DFT results

pyrochlore La2Hf2O7 (Fd-3m); DFT-PBE; crystallographic density Dx 7.807 g/cm³; average nearest-neighbour interatomic distance 2.170 Å; lattice constant a 10.83 Å; average nearest-neighbor distance at the 8-coordinate La site 2.576 Å; vs measured: density = 7.84 g/cm³ (pyrochlore), a = 10.792 Å (polycrystal, 295 K, synchrotron X-ray diffraction)